DFT results

trigonal TaNbN2 (space group P31m, no. 157)
functional: PBEsol
heat of formation: -1.34 eV/atom

trigonal Ca2LaS3 (space group P-3m1, no. 164)
functional: MS-PBEl
heat of formation: -2.15 eV/atom

hexagonal TaNb5C6 (space group P-6, no. 174)
functional: rSCAN
remark: doubtful: it includes the strain energy of another functional's geometry
heat of formation: -0.23 eV/atom

cubic VIr3 (space group Pm-3m, no. 221)
functional: HSE06
remark: doubtful: it includes the strain energy of another functional's geometry
heat of formation: -0.59 eV/atom

monoclinic ScIn2AlO6 (space group C2/m, no. 12)
functional: PBEsol
heat of formation: -2.39 eV/atom

cubic Ti6SiAs (space group Pm-3, no. 200)
functional: PBEsol
heat of formation: -0.54 eV/atom

tetragonal LiGaTe2 (lithium gallium ditelluride) (space group P-4m2, no. 115)
functional: r2SCAN
heat of formation: -0.73 eV/atom

rhombohedral NiO (nickelous oxide) (space group R-3m, no. 166)
functional: LDA
heat of formation: -0.79 eV/atom
experimental value: formation enthalpy -239.7 kJ/mol (powder, 298 K, experimental value from Kubaschewski's thermochemical tables)

half-Heusler HfRhAs (space group F-43m)
functional: mBEEF
heat of formation: -1.13 eV/atom

hexagonal ScTa2Zn6 (space group P6/mmm, no. 191)
functional: PBEsol
heat of formation: -0.10 eV/atom

rhombohedral InGa3Al4P8 (space group R3m, no. 160)
functional: r2SCAN
heat of formation: -0.60 eV/atom

tetragonal HfGeS (space group P4/nmm, no. 129)
functional: r2SCAN
heat of formation: -1.20 eV/atom

orthorhombic TaMoRhPt (space group Pmmm, no. 47)
functional: HSE06
heat of formation: -0.58 eV/atom

tetragonal CuZn2AlS4 (space group I-4, no. 82)
functional: PET-OMAD-S (machine-learned potential)
heat of formation: -0.83 eV/atom

hexagonal SrLiBi (space group P6_3/mmc, no. 194)
functional: HSE06
heat of formation: -0.96 eV/atom

monoclinic Hf2VS2Se3Te (space group Cm, no. 8)
functional: r2SCAN
remark: doubtful: it includes the strain energy of another functional's geometry
heat of formation: -1.13 eV/atom

monoclinic Sn3As2P (space group C2/m, no. 12)
functional: rev-vdW-DF2
remark: doubtful: it includes the strain energy of another functional's geometry
heat of formation: -0.02 eV/atom

cubic BeNbOsGa (space group F-43m, no. 216)
functional: PBEsol
heat of formation: -0.16 eV/atom

cubic NbAlCo4 (space group F-43m, no. 216)
functional: r2SCAN
remark: doubtful
heat of formation: -0.17 eV/atom

Zr3TaC4 (space group Cmmm)
functional: HSE06
heat of formation: -0.99 eV/atom

monoclinic GaIn4As5 (space group Cm, no. 8)
functional: r2SCAN
heat of formation: -0.40 eV/atom

RuW2N3 (space group R32)
functional: OFR2
heat of formation: -0.09 eV/atom

tetragonal Sn4Te5 (space group I4/m, no. 87)
functional: r2SCAN
heat of formation: -0.21 eV/atom

Cu3Si (space group Pmm2)
functional: r2SCAN
heat of formation: 0.00 eV/atom
experimental value: Cu3Si (phase not stated): formation enthalpy -13.6 kJ/mol

monoclinic GaAl2N2P (space group Cm, no. 8)
functional: WC
remark: doubtful: it includes the strain energy of another functional's geometry
heat of formation: -0.78 eV/atom

cubic ScPdAuZn (space group F-43m, no. 216)
functional: WC
heat of formation: -0.71 eV/atom

orthorhombic AgC2N3 (silver(I) dicyanamide) (space group Cmcm, no. 63)
functional: LDA
remark: doubtful: it includes the strain energy of another functional's geometry
heat of formation: 0.31 eV/atom

tetragonal NiInAs (space group P4/nmm, no. 129)
functional: GAM
heat of formation: 0.00 eV/atom

rhombohedral ScMgAlO4 (space group R3m, no. 160)
functional: PBEsol
heat of formation: -3.16 eV/atom

rhombohedral LiTi2IO6 (space group R3, no. 146)
functional: HSE06
heat of formation: -2.02 eV/atom

hexagonal NbCd2 (space group P6/mmm, no. 191)
functional: r2SCAN+rVV10
heat of formation: 0.30 eV/atom

monoclinic HfZrSe2Te2 (space group P2/m, no. 10)
functional: r2SCAN+D3(BJ)
heat of formation: -1.28 eV/atom